Simulation summary

Formula	Symmetry	System	Functional	Remark	Result	measured
Ba2SrHf3O9	Cmmm	-	GGA-PBEsol	-	crystal density 8.189 g cm⁻³; mean distance to the closest neighbouring atom 2.230 Å; unit-cell parameter a 5.842 Å; cell length b 17.51 Å; unit-cell parameter c 4.129 Å; ⟨d⟩ from the Hf site to its 6 NNs 2.065 Å	-
intermetallic Li2AuGa	F-43m	pressurized to 10 GPa	DFT-LDA	-	electronic DOS in a window of about ±0.2 eV centered on the Fermi energy 0.262 states/eV per atom; average band velocity magnitude at EF 11.22 10⁵ m/s	-
intermetallic Cu3Ag3Sn2	R3m	-	r2SCAN meta-GGA	-	electronic DOS in a window of about ±0.2 eV centered on the Fermi energy 0.224 states/eV per atom	-
Ti2IrPtSi4	Pm	-0.5% uniaxial strain along [010]	PET-MAD-S 1.6 (machine-learned potential)	-	mean atomic volume 14.5 Å³/atom	-
copper gallium oxide (Cu4Ga2O7)	P6_3/mmc	-	GGA-PBEsol	-	E_form -0.96 eV/atom	-
Pd2Pt	Cmcm	at 8 GPa	GGA-PBEsol	-	calculated band-gap energy 0.00 eV	-
B4PAsSb2	P3m1	-	PET-MAD-S 1.6 (machine-learned potential)	-	Hill-averaged shear modulus GH 101.6 GPa; isotropic Young's modulus in the Voigt–Reuss–Hill (VRH) scheme 240.9 GPa; elastic stiffness constant C11 270.6 GPa; elastic stiffness constant C12 69.43 GPa; elastic stiffness constant C13 33.14 GPa; elastic stiffness constant C33 336.7 GPa	-
lanthanum titanium vanadium oxide (La2TiVO6)	Fm-3m	-	PBEsol+U	-	electronic DOS in a window of about ±0.2 eV centered on the Fermi energy 0.131 states/eV per atom; spin polarization P close to the Fermi level 70.19 %; maximum spin magnetic moment on a single atom 2.271 Bohr magnetons	-
nickel bismuth vanadium oxide (NiBi2VO6)	R3	-	PBE+U	-	calculated Eg sampled on the k-grid (possibly larger than the full-zone gap, set to 0 when less than 0.1 eV) 1.22 eV	-
ordered Mg0.5Zn0.5O	P3m1	-	PBE+D3	-	harmonic mean of the directional hole effective masses 0.983 m0	-
HfZrS2Se2	-	sheet	HSE06@PBE	-	calculated lowest direct bandgap 1.594 eV	-
defect chalcopyrite ZnGa2Te4	I-4	-	DFT-LDA	-	harmonic mean of the directional hole effective masses 0.185 m0	-
GeSi2C3	P6_3mc	-	GLLB-SC	-	harmonic mean of the directional hole effective masses 0.545 m0	-
tetragonal PbTiO3	P4mm	+1% biaxial strain in the (110) plane	mBJ	-	calculated lowest direct bandgap 3.113 eV	-
FeZn2F6	P42/mnm	-	PBE+U	-	E_form -2.60 eV/atom	-
TiP	Fm-3m	started as rocksalt	AM05	doubtful: it includes the strain energy of another functional's geometry	total-energy difference E − E_P63/mmc -33.89 meV atom⁻¹	-
β-InSe	-	under biaxial strain of -3% in the (0001) plane	PBE+D3(BJ)	-	mean atomic volume 28.3 Å³/atom	-
lanthanum indium scandium oxide (LaInSc2O6)	R3	-	MACE-MPA-0 (machine-learned potential)	-	E_form -3.04 eV/atom	-
ordered Hg0.5Zn0.5S0.5Se0.5	Pmm2	-	DFT-LDA	-	mean atomic volume 23.1 Å³/atom	-
Mg2Cd2CaZnSe6	Cm	-	MACE-MPA-0+D3(BJ) (machine-learned potential)	without LO-TO splitting	ω_max(Γ) 292 cm⁻¹	-
iridium platinum nickel silicide (IrPtNi2Si4)	Pm	-	r2SCAN meta-GGA	-	electronic DOS in a window of about ±0.2 eV centered on the Fermi energy 0.257 states/eV per atom	-
ordered Mg0.5Zn0.5Te	P-4m2	-	PET-MAD-S 1.6+D3(BJ) (machine-learned potential)	-	lowest zone-centre optic mode frequency (negative when imaginary) 57.69 cm⁻¹	-
ScTaN2	P63/mmc	+1.5% shear strain between [11-20] and [0001]	GGA-PBEsol	-	electronic DOS in a window of about ±0.2 eV centered on the Fermi energy 0.018 states/eV per atom; energy relative to the unstrained structure 1.567 meV atom⁻¹; shear stress 3.133 GPa	-
SiO2	C2/c	-	HSE06@PBE	-	calculated lowest direct bandgap 7.405 eV	SiO2 (P42/mnm): optical gap 8.75 eV (single crystal, 290 K, optical absorption threshold)
Sn2SbBr	P-6m2	in the unit cell of Sn2SbCl	DFT-LDA	-	calculated band-gap energy 0.00 eV	-
titanium tin sulfide (TiSn2S6)	-	atomically thin sheet	HSE06 hybrid DFT	-	calculated band-gap energy 1.42 eV	-
palladium telluride (PdTe2)	P-3m1	pressurized to 6 GPa	revTPSS	-	electronic DOS in a window of about ±0.2 eV centered on the Fermi energy 0.445 states/eV per atom; average band velocity magnitude at EF 7.161 10⁵ m/s	-
hafnium niobium oxide (HfNb3O8)	Immm	under biaxial strain of +1.2% in the (010) plane	r2SCAN meta-GGA	-	longest O bond length in the first coordination shell 2.171 Å; out-of-plane strain ε⊥ for the (010) orientation -0.606 %	-
wurtzite CuI	P63mc	-	GFN1-xTB (tight binding)	-	mean atomic volume 29.7 Å³/atom	volume 28.51 Å³/atom (diffraction)
6R-CaGe2	R-3m	-	MACE-MPA-0 (machine-learned potential)	-	E_form -0.47 eV/atom	-
intermetallic Ti3TaCo12	R-3m	under biaxial strain of +1.2% in the (0001) plane	EAM (force field)	-	energy relative to the unstrained structure 3.515 meV atom⁻¹; ⟨σ∥⟩ (tension positive) 3.630 GPa	-
wurtzite GaAs	P63mc	-	PET-OMAD-S+D3(BJ) (machine-learned potential)	-	lowest zone-centre optic mode frequency (negative when imaginary) 46.88 cm⁻¹	-